First-principles data

Within PBE0-1/3, SrMgAsBr (P4/nmm) (on the lattice of BaMgAsBr) is found to have a computed VBM–CBM gap of 2.8 eV.
orthorhombic Li2H4O2BrI (Pmm2) (ε_[001] = -0.5%, uniaxial) was studied in DFT-HSE06, where its computed VBM–CBM gap equals 5.0 eV.
tetragonal ScGaAl2N4 (P-42m) (ε_[001] = -4.5%, uniaxial) was studied in DFT-HSE06, where its computed VBM–CBM gap equals 4.3 eV.
Within DFT-PBEsol, trigonal Mg2STe (P3m1) (ε_[0001] = -3%, uniaxial) is found to have a computed VBM–CBM gap of 1.6 eV.
tetragonal KAlSiO4 (I-4) was studied in DFT-r2SCAN, where its computed VBM–CBM gap equals 5.3 eV.
RbNaMgO2 (C2/c) (-1.5% biaxial strain in the (001) plane) was studied in GW (G₀W₀@HSE06), where its computed VBM–CBM gap equals 5.6 eV.
Within r2SCAN+D3(BJ), tetragonal carbon dioxide (I-4m2) is found to have a computed VBM–CBM gap of 8.6 eV.
monoclinic HfZrGe2O8 (Cm) was studied in HSE03, where its computed VBM–CBM gap equals 5.3 eV.
tetragonal Pd2AgGa (P4/mmm) was studied in DFT-PBEsol, where its computed VBM–CBM gap equals 0.0 eV.
CaCuGeH (P4/nmm) was studied in DFT-r2SCAN, where its computed VBM–CBM gap equals 0.0 eV.
Within DFT-HSE06, trigonal InAl2PAs2 (P3m1) (ε = +2% along [0001], all other strain components zero) is found to have a computed VBM–CBM gap of 1.6 eV.
monoclinic Y2AgF8 (C2/m) was studied in DFT-HSE06, where its computed VBM–CBM gap equals 0.0 eV.
tetragonal BaCo2Ge2 (I4/mmm) was studied in PBEsol+SOC, where its computed VBM–CBM gap equals 0.0 eV.
In experiments on Sr4Ti3O10 (I4/mmm), the band gap is 3.39 eV (film, 49.3 nm, in the basal plane, ellipsometry and reflectivity). Sr4Ti3O10 (I4/mmm) (+0.5% biaxial strain in the (001) plane) was studied in LC-ωPBE+SOC, where its computed VBM–CBM gap equals 8.6 eV.
Within HSEsol, hexagonal Mg3Y3CuSi2 (P-62m) is found to have a computed VBM–CBM gap of 0.0 eV.
tetragonal CaSn2Se3 (I4/mmm) was studied in mBEEF, where its computed VBM–CBM gap equals 0.3 eV.
orthorhombic AgTlTe (Pnma) was studied in DFT-HSE06, where its computed VBM–CBM gap equals 1.1 eV.
monoclinic In2C3N6 (C2/m) (at the lattice parameters of Y2C3N6) was studied in GW (G₀W₀@r2SCAN), where its computed VBM–CBM gap equals 1.6 eV.
trigonal TiRuCN (P-3m1) was studied in DFT-HSE06, where its computed VBM–CBM gap equals 0.0 eV.
Experiment gives Ga2PAs (alloy, F-43m) a band gap of 2.0 eV (300 K). chalcopyrite Ga2PAs was studied in GW (G₀W₀@HSE06), where its computed VBM–CBM gap equals 2.2 eV.
monoclinic sulfur trioxide (P21/c) was studied in optB86b-vdW, where its computed VBM–CBM gap equals 5.4 eV.
Experimentally, InP (P63mc) has a band gap of 1.42 eV (nanostructure, 300 K, photoluminescence). Within TASK, wurtzite InP (P63mc) (+1.5% uniaxial strain along [1-100]) is found to have a computed VBM–CBM gap of 1.8 eV.
Within DFT-r2SCAN, monoclinic Sr4BeCdP2As2 (Pm) is found to have a computed VBM–CBM gap of 0.8 eV.
Within DFT-HSE06, Cd3HgS3Te (R3m) is found to have a computed VBM–CBM gap of 1.2 eV.